DFT results

With r2SCAN meta-GGA, we obtain for B1 AlN a cell length a of 4.034 Å, a density ρ of 4.148 g/cm³, a mean distance to the closest neighbouring atom of 2.017 Å and a shortest interatomic contact of 2.017 Å. Measurements on it find a = 4.045 Å (rock-salt (B1), X-ray powder diffraction). Measurements on AlN (hexagonal, P63mc) find a density of 3.255 g/cm³ (298 K).
Calculations on a neutral Se-on-S antisite (site 2 of 5) in Mg3Cd3S5Se (P3m1) (36-atom cell) with HSE06@PBE yield a calculated maximum gap around the Fermi energy of 2.429 eV and a calculated electronic gap between occupied and empty levels of 2.429 eV.
Calculations on Nb substituting for W in TaWSe4 (P-6m2) (1 in 4) with PBE+D3(BJ) yield an energy of substitution of -0.9 eV.
Calculations on the KHg2 (110) surface (Imma) (8.6 Å thick layer) with r2SCAN meta-GGA yield an E_vac − EF of 2.7 eV.
With HSEsol, we obtain for the InGa2As3 (100) surface (Imm2) (10.2 Å thick layer) a calculated energy band gap of 1.4 eV.
Calculations on O1-CoO2 (P-3m1) with rev-vdW-DF2 yield an electronic density of states near the Fermi level (within about 0.2 eV) of 0.909 states/eV per atom, a ⟨vF⟩ of 1.639 10⁵ m/s, a spin polarization near the Fermi level of -41.20 % and a largest atomic spin magnetic moment of 0.500 μB.
Calculations on the chalcopyrite MgSnAs2 (110) surface (6.5 Å thick layer) with DFT-LDA yield an electron affinity of 4.7 eV.
Calculations on HfZr2Si3N8 (P1) with PET-OMat-S (machine-learned potential) yield a polycrystalline shear wave velocity of 3.667 km s⁻¹ and a Debye temperature (elastic) of 532.4 K.
Calculations on the CdTe (110) surface (4.6 Å thick layer) with DFT (PBEsol) yield an ionization energy of 5.4 eV. Measurements on it find an ionisation energy of 5.78 eV ((110) face, photothreshold).
Calculations on a H-for-N substitution in ordered Ta0.5Nb0.5N (P-6) (1 out of 18) with r2SCAN meta-GGA yield an electronic density of states near the Fermi level (within about 0.4 eV) of 0.177 states/eV per atom.
Calculations on the (11-20) surface of Al3P2As (P3m1) (7.8 Å film) with HSE06@PBE yield a calculated min. direct gap of 2.165 eV.
With HSE06 hybrid DFT, we obtain for the (001) surface plane of rutile (TiO2) (8.8 Å thick layer) an ionization energy of 7.3 eV. When it is measured, the ionisation energy is 7.36 eV (single crystal, (001) face, photoelectron spectroscopy).
Calculations on the (110) surface of NbTaC2 (P4/mmm) (4.5 Å film) with DFT (PBE) yield an E_vac − EF of 3.3 eV.
With DFT (PBE), we obtain for the ordered Mg0.5Zn0.5O (10-10) surface (R-3m) (4.4 Å thick layer) a surface formation energy of 1.7 J/m².
With PET-MAD-S 1.6 (machine-learned potential), we obtain for Ti2WGe6 (C222) (remark: without LO-TO splitting) a maximum zone-center phonon frequency (no LO-TO splitting) of 282 1/cm.
With r2SCAN meta-GGA, we obtain for a neutral Se-on-Te antisite defect in Mg3Cd3S3Te2Se (P31m) (36 atoms/cell) a calculated maximum gap around the Fermi energy of 1.520 eV and a calculated electronic gap between occupied and empty levels of 1.520 eV.
With DFT (PBE), we obtain for the ordered ZnSe0.5Te0.5 (11-20) surface (P3m1) (4.1 Å thick layer) an electron affinity of 3.0 eV.
With DFT (PBEsol), we obtain for a neutral O self-interstitial in ordered Mg0.5Zn0.5WO4 (P2) (24 atoms/cell) a maximum change in position of a host atom of 0.596 Å.
With DFT (PBEsol), we obtain for the (110) surface of MgO (Fm-3m) (4.5 Å film) a mean distance to the closest neighbouring atom of 2.059 Å, a film thickness (nucleus to nucleus) of 2.899 Å and a shortest interatomic contact of 2.039 Å.
Calculations on a free-standing 2D crystal of InOCl (Pmmn) (2-layer) with HSE06 hybrid DFT yield an electron affinity of 4.7 eV.
Calculations on a (110) film of NbRh (about 8 Å thick, with Ir for the outermost Rh) with DFT (PBEsol) yield an E_vac − EF of 4.6 eV.
With PET-MAD-S 1.6 (machine-learned potential), we obtain for a neutral Rb-site vacancy in RbW2O6 (Fm-3m) (36 atoms per supercell, pure elements as reference) an E_form of 2.0 eV.
With r2SCAN meta-GGA, we obtain for the epsilon-Ti2N (001) surface (6.1 Å thick layer) an E_vac − EF of 3.1 eV.
Calculations on a neutral Al-site vacancy in AlB3P2As2 (R3m) (32 atoms/cell) with DFT-LDA yield a mean outward relaxation of the nearest neighbours around the defect of -0.282 Å and a maximum change in position of a host atom of 0.369 Å.